Task: estimate the Stillinger-Weber (force field) result for CdZn2SSe2 [Cm] (-1% uniaxial strain along [100]).
Answer: volume 23 Å³ per atom

Q: What does SevenNet-0 (machine-learned potential) give for orthorhombic Co2MoTi3 [Fmm2, orthorhombic]?
A: The volume is 14 Å³ per atom.

Q: What does PET-OMAD-S (machine-learned potential) give for zinc blende GaN?
A: The volume is 11 Å³ per atom.
In the lab, GaN (P63mc) shows a volume of 11.52 Å³/atom (diffraction).

Task: estimate the DFT (PBE) result for monoclinic Cu2H2OS [Pm, monoclinic] (under uniaxial strain of -0.8% in the [010] direction).
Answer: volume 12 Å³ per atom

Q: What does DFT (PBE) give for HfTiSi2O8 [I-4m2]?
A: The volume is 11 Å³ per atom.

Q: What does PET-OMAD-S (machine-learned potential) give for trigonal Pb2GeSe3 [P-3m1, trigonal]?
A: The volume is 26 Å³ per atom.

Q: What does DFT (PBE) give for monoclinic BiAu2AsO8 [C2, monoclinic] (under uniaxial strain of +3% in the [100] direction)?
A: The volume is 17 Å³ per atom.

Task: estimate the MACE-MPA-0+D3(BJ) (machine-learned potential) result for tetragonal Sn3MgO4 [P4mm, tetragonal] (pressure: 6 GPa).
Answer: volume 15 Å³ per atom

Task: estimate the DFT (PBE) result for rock salt GeSe [Fm-3m, cubic].
Answer: volume 23 Å³ per atom
When GeSe (Pnma) is measured, the volume is 22.57 Å³/atom (diffraction).

Q: What does rev-vdW-DF2 give for shandite Sn2Ni3S2 (pressure: 10 GPa)?
A: The volume is 15 Å³ per atom.
Experiment gives Sn2Ni3S2 (R-3m) at ambient pressure a volume of 16.25 Å³/atom (diffraction).

Q: What does DFT (PBEsol) give for tetragonal TiHfPb2O6 [P4/mmm, tetragonal] (remark: doubtful)?
A: The volume is 13 Å³ per atom.

Q: What does SevenNet-l3i5 (machine-learned potential) give for trigonal Al2InSb2As [P3m1, trigonal]?
A: The volume is 30 Å³ per atom.